Calculated properties

crystal & symmetry & system & experimental value & method & remark & result \\
\hline
monoclinic C$_6$H$_{14}$Cl$_4$CoN$_2$ & P2$_1$/c & - & - & rVV10 & - & largest spin moment on one atom 2.418 μB \\
TiCo7 & P-6m2 & +0.75% biaxial strain in the (0001) plane & - & v2-sregTM & doubtful & density of states within about 0.2 eV of the Fermi level 1.022 states/eV per atom; spin polarisation near the Fermi level -63.02 %; largest spin moment on one atom 1.632 μB \\
MoVS3Se & Pm & - & - & PBEsol+DMFT & - & largest lasting moment of a d shell in the paramagnet 0.265 μB; largest instantaneous moment of a d shell 1.787 μB; mass enhancement of the quasiparticles 1.207 \\
orthorhombic ordered In$_{0.5}$Ga$_{0.5}$P$_{0.5}$As$_{0.5}$ & Pmm2 & +1.6% (001) biaxial strain, out-of-plane dimension fixed & - & HSE06 & - & calculated band gap 0.94 eV \\
C14H14N4O6 & P-1 & at 3 GPa & - & GW (G₀W₀@PBE) & - & calculated band gap 4.17 eV \\
MgNiGa5 & P4/mmm & - & - & SevenNet-0 (machine-learned potential) & - & lowest optical phonon at the zone centre (negative if imaginary) 35.07 cm⁻¹ \\
monoclinic ScHf$_2$VC$_4$ & P2/m & - & - & r²SCAN & - & mean distance from the V site to its 6 nearest neighbours 2.194 Å \\
β-MnO2 & P42/mnm & - & volume = 9.25 Å³/atom (diffraction) & PBEsol & - & volume 9.0 Å³/atom \\